MACE-MPA-0 (machine-learned potential) gives Ta2RuN3 (P-62m) an E$_f$ of -0.72 eV atom⁻¹.
PBE predicts that Ta$_2$Be intermetallic (#140) has a mean density of states in a window of roughly ±0.2 eV centred on E$_F$ of 0.689 states/eV per atom.
HSE06@PBE gives AlBP$_2$ (#160) a computed minimum direct energy gap of 2.360 eV.
WC gives layered LiCoO2 (R-3m) (-3% biaxial strain in the (10-10) plane) a ΔE vs. the undeformed cell of 15.01 meV atom⁻¹ and an average in-plane stress (tensile positive) of -10.65 GPa.
PBEsol predicts that ordered CdS$_{0.75}$Se$_{0.25}$ (#215) has a wavenumber of the lowest-lying optical phonon at the Brillouin zone centre (negative if imaginary) of 48.85 cm-1, a lattice thermal conductivity at 300 K, averaged over x, y and z of 9.211 W/m·K and an average lattice thermal conductivity of the isotopically pure crystal at 300 K of 9.468 W/m·K.
PBEsol predicts that fluorite-type LaH2 (Fm-3m) (+2% biaxial strain in the (001) plane) has a wavenumber of the lowest-lying optical phonon at the Brillouin zone centre (negative if imaginary) of 817.7 cm-1, an ab-plane electron-phonon resistivity at 300 K of 17.76 μΩ-cm, a phonon contribution to the c-axis resistivity at 300 K of 15.52 μΩ-cm, an electron-phonon coupling parameter of 0.200 and a mean free path of electrons at 300 K of 10.22 nm. In the lab, unstrained LaH2 (Fm-3m) shows a resistivity of 30 μΩ cm (295 K).
GW (G0W0 from PBE) gives antifluorite lithium selenide a computed energy gap of 4.47 eV.
PBE predicts that AlBN2 (P-4m2) (remark: doubtful: the cell and its end members may not have kept one structure) has a ΔE$_{mix}$ vs. F$\bar{4}$3m BN and F$\bar{4}$3m AlN of 335.8 meV atom⁻¹.
PBE predicts that cesium silver antimony chloride double perovskite (at 4 GPa) has an average electron effective mass of 0.36 m_0.
LDA predicts that wurtzite BP (P63mc) (+0.8% biaxial strain in the (11-20) plane) has an average electron effective mass of 0.33 m_0. Experiment gives unstrained BP (zincblende, F-43m) an electron mass of 0.67 m_e (300 K).
GW (G0W0 from PBEsol) predicts that rock-salt PbSe (Fm-3m) (+1.5% uniaxial strain along [001]) has a computed minimum direct energy gap of 0.616 eV. Experiment gives unstrained PbSe (rocksalt, Fm-3m) a smallest direct gap of 0.29 eV (300 K, direct).
PBEsol gives HfSiC2 (P-4m2) (-2% uniaxial strain along [100]) a lattice parameter c of 4.838 angstrom, a density of 7.487 g/cm³, a nearest-neighbor distance averaged over all atoms of 1.978 angstrom, a shortest C nearest-neighbour distance of 1.921 angstrom, a d$_{max}$ from C to its first coordination shell of 2.134 angstrom and an average transverse strain of 0.465 %.
PBE+D3(BJ) gives Be (beryllium) (#194) (+2.4% uniaxial strain along [0001]) a mean density of states in a window of roughly ±0.2 eV centred on E$_F$ of 0.051 states/eV per atom.
PBEsol gives KTaO3 (Pm-3m) (at 6 GPa) (remark: without LO-TO splitting) a highest optical phonon frequency at Γ of 573 cm-1. When KTaO3 (Pm-3m) at ambient pressure is measured, the highest zone-centre phonon is 543 cm⁻¹ (powder, 300 K, infrared reflectivity).
PBEsol gives RuIr intermetallic (#123) a density of 17.78 g/cm³, a nearest-neighbor distance averaged over all atoms of 2.682 angstrom, a lattice parameter a of 2.682 angstrom, a lattice parameter c of 3.807 angstrom and an average distance from the Ru site to its 12 nearest neighbors of 2.685 angstrom.
PET-MAD-S 1.6 (machine-learned potential) gives TiSnC2 (P-4m2) (remark: without LO-TO splitting) a highest optical phonon frequency at Γ of 618 cm-1.
SCAN gives cubic perovskite cesium germanium tribromide an average electron effective mass of 0.11 m_0.
HSE06 gives ordered AlP$_{0.5}$As$_{0.5}$ (#156) (+2.4% biaxial strain in the (11-20) plane, other dimensions held) a computed minimum direct energy gap of 2.534 eV.
GLLB-SC gives marcasite-type iron diselenide (+1% uniaxial strain along [001]) a computed energy gap of 0.98 eV. Experiment gives unstrained FeSe2 (Pnnm) a band gap of 0.9 eV.
LDA gives 4H-Ag (P63/mmc) a mean atomic volume of 16.3 A^3/atom. In experiments on Ag (P63/mmc), the volume is 18.04 Å³/atom (diffraction).
HSE06@PBE gives ZnO (zinc(II) oxide) (#216) (+4.5% biaxial strain in the (111) plane) a computed energy gap of 2.17 eV. Measurements on unstrained ZnO (zinc blende, F-43m) find a band gap of 3.27 eV.
PBE gives CHfNZr (#123) a mean atomic volume of 12.3 A^3/atom.
AM05 predicts that ordered Mg$_{0.5}$Zn$_{0.5}$O (#123) (+2.4% biaxial strain in the (001) plane, other dimensions held) has a m$_h$* (harmonic average over directions) of 0.750 m_0, a ΔE vs. the undeformed cell of 12.06 meV atom⁻¹ and an average in-plane stress (tensile positive) of 7.960 GPa.
PBEsol predicts that Na4ClF3 (Pm-3m) has a mean atomic volume of 15.5 A^3/atom.